| crystal | symmetry | method | computed VBM–CBM gap [eV] | expt. |
|---|---|---|---|---|
| Ni$_2$TiSi$_2$O$_8$ | P2$_1$/c | r2SCAN+U | 2.80 | - |
| LiAlSn$_2$S$_4$ | P2$_1$ | HSE06+D3 | 1.99 | - |
| silicon monoarsenide | P6$_3$/mmc | r²SCAN | 0.97 | SiAs (C2/m): band gap 1.45 eV (powder, diffuse reflectance) |
| orthorhombic KGdF$_4$ | - | HSE | 9.42 | - |
| LiCa3YMg3SeS7 | R3m | DD-r2SCANH with spin-orbit coupling | 3.96 | - |
| indium(III) nitride | F-43m | HSE | 0.47 | band gap 0.61 eV (zincblende, direct) |
| MgGa$_3$SnP$_5$ | P1 | an optimally tuned hybrid with spin-orbit coupling | 2.35 | - |
| Sr3SiO5 | P4/ncc | HSE | 5.55 | - |
| Ag$_8$Hg$_3$Sn$_4$TcTe$_8$Se$_8$ | C2 | HSE | 0.35 | - |
| V$_2$W$_8$Mo$_2$O$_{35}$ | C2 | DD-RSH-CAM with spin-orbit coupling | 3.83 | - |
| Hg$_2$In$_8$SnSe$_3$S$_{13}$ | R3m | HSE | 1.09 | - |
| ordered Hf$_{0.875}$Zr$_{0.125}$O$_2$ | P1 | HSE | 5.91 | - |
| KNaLi2Ge12P12 | Pm | HSE | 1.44 | - |
| ZnBe$_4$Te$_5$ | R3m | r²SCAN | 2.10 | - |
| zinc orthogermanate | P4$_1$22 | evGW0 | 4.63 | Zn2GeO4 (R-3): band gap 4.4 eV (powder, diffuse reflectance) |
| lithium metagermanate | C2/c | HSE | 6.47 | Li2GeO3 (Cmc21): optical gap 6.0 eV |